First-principles data

Cs2BiPO4 (space group C2)
functional: PBE
atomic volume: 24 A^3/atom

hafnium tungsten oxide HfWO$_4$ (space group Pc, #7)
functional: PBE
formation enthalpy: -2.5 eV per atom

strontium molybdenum rhenium oxide Sr$_2$MoReO$_6$ (space group Fm$\bar{3}$m, #225)
functional: PBE
remark: doubtful: it includes the strain energy of another functional's geometry
formation enthalpy: -2.2 eV per atom

SbNiTe3 (space group C2/m), at 4.5 GPa
functional: rVV10
atomic volume: 26 A^3/atom

GeBi2I2 (space group R-3m)
functional: PBE+D3
computed electronic band gap: 0.0 eV

cubic potassium silicofluoride (space group Fm$\bar{3}$m, #225), -1.6% uniaxial strain along [001]
functional: PBE+D3
effective mass of electrons: 0.57 mₑ

lutetium gallium aluminum oxide LuGaAl$_2$O$_6$ (space group R3, #146), +2.4% biaxial strain in the (10-10) plane
functional: PBE+D3
remark: doubtful
m$_h$* (harmonic average over directions): 2.916 mₑ

elemental selenium (space group Pm$\bar{3}$m, #221)
functional: r²SCAN+D3(BJ)
electronic density of states near the Fermi level (within about 0.2 eV): 0.467 states/eV per atom
mean magnitude of the group velocity on the Fermi surface: 16.78 10⁵ m/s
total-energy difference E − E_P3221: 211.8 meV per atom

CuBiAsCl (space group R3m)
functional: LDA
remark: doubtful: it includes the strain energy of another functional's geometry
formation enthalpy: -0.2 eV per atom

HfZrTi2N4 (space group Cmmm)
functional: PET-OMAD-S (machine-learned potential)
remark: without LO-TO splitting
ω$_{max}$(Γ): 657 cm^-1

gallium aluminum nitride GaAl$_2$N$_3$ (space group P3m1, #156), P3m1 order with 17% unlike pairs
functional: LDA
atomic volume: 11 A^3/atom

indium aluminum oxide InAlO$_3$ (space group R32, #155), -1.5% biaxial strain in the (11-20) plane
functional: PBE
effective mass of electrons: 0.26 mₑ

La$_3$Mo$_2$N$_3$O$_4$ (space group Immm, #71)
functional: r2SCAN
electronic density of states near the Fermi level (within about 0.4 eV): 0.249 states/eV per atom

β-TiPt
functional: PBE
ρ: 12.57 g/cc
average distance from each atom to its closest neighbor: 2.752 Å
lattice constant a: 3.178 Å
⟨d⟩ from the Pt site to its 8 NNs: 2.752 Å
experiment: a = 3.192 Å (diffraction)

ordered W$_{0.5}$Mo$_{0.5}$STe (space group P$\bar{6}$m2, #187), +2.25% shear strain between [11-20] and [0001]
functional: LDA
E$_{strain}$: 0.740 meV per atom
τ$_{shear}$: 0.509 GPa

As2AlNP2 (space group P3m1)
functional: PBE
electronic density of states near the Fermi level (within about 0.2 eV): 0.370 states/eV per atom

gallium aluminum nitride Ga$_2$AlN$_3$ (space group P6$_3$mc, #186)
functional: SevenNet-0 (machine-learned potential)
atomic volume: 11 A^3/atom

lanthanum scandium ruthenium oxide LaSc$_2$RuO$_6$ (space group R3, #146)
functional: PBEsol
lowest zone-center optical phonon frequency (negative if imaginary): 91.46 cm^-1

barium nickel arsenide BaNi$_2$As$_2$ (space group C2/m, #12)
functional: AM05
remark: doubtful: it includes the strain energy of another functional's geometry
formation enthalpy: -0.7 eV per atom

nickel
functional: PBEsol
magnetization M: 0.6 μB/atom
experiment: saturation moment per atom = 0.6 μB (fcc)

barium hafnium zirconium oxide Ba$_3$Hf$_2$ZrO$_9$ (space group P$\bar{3}$m1, #164)
functional: MACE-MPA-0 (machine-learned potential)
bulk modulus B$_0$: 156 GPa

PbSnSTe (space group R3m, #160), +2.4% biaxial strain in the (11-20) plane, other dimensions held
functional: PBE
average distance from each atom to its closest neighbor: 2.988 Å
minimum first-shell coordination distance d$_{min}$ of S: 2.907 Å
largest S–ligand distance in the first coordination shell: 3.266 Å

TaSiC$_2$ (space group P6$_3$mc, #186), +4.5% uniaxial strain along [1-100]
functional: PW91
electronic density of states near the Fermi level (within about 0.2 eV): 0.363 states/eV per atom

PtAgCuAl intermetallic (space group Pmmm, #47), +2% biaxial strain in the (001) plane
functional: SCAN
electronic density of states near the Fermi level (within about 0.2 eV): 0.355 states/eV per atom
mean magnitude of the group velocity on the Fermi surface: 7.247 10⁵ m/s

gallium aluminum tin oxide Ga$_2$Al$_2$SnO$_8$ (space group C2/m, #12)
functional: PET-OMat-S (machine-learned potential)
atomic volume: 12 A^3/atom

wurtzite MgTe (space group P63mc)
functional: GW (G0W0 from PBE)
computed lowest direct bandgap: 3.689 eV
experiment: band gap = 3.49 eV (β, wurtzite, direct)

FePdAs2Se2 (space group P21), at 5 GPa
functional: PBEsol
largest Fe–ligand distance in the first coordination shell: 2.361 Å
change in cell volume: -3.355 %

GaTa intermetallic (space group Cmmm, #65), +3% uniaxial strain along [010], other dimensions held
functional: PBE
electronic density of states near the Fermi level (within about 0.2 eV): 0.463 states/eV per atom
mean magnitude of the group velocity on the Fermi surface: 5.097 10⁵ m/s
E$_{strain}$: 10.35 meV per atom
longitudinal stress in uniaxial tension (+) or compression (−): 6.720 GPa

tin zinc oxide SnZnO$_2$ (space group P4mm, #99)
functional: SevenNet-l3i5+D3(BJ) (machine-learned potential)
atomic volume: 16 A^3/atom

CuGaSTe (space group I2$_1$2$_1$2$_1$, #24)
functional: PBE
atomic volume: 23 A^3/atom

Sn3GeSe8 (space group P2/m), +2% uniaxial strain along [100]
functional: LDA
computed electronic band gap: 0.0 eV

SnSSe (space group I212121)
functional: PBE+D3(BJ)
formation enthalpy: -0.3 eV per atom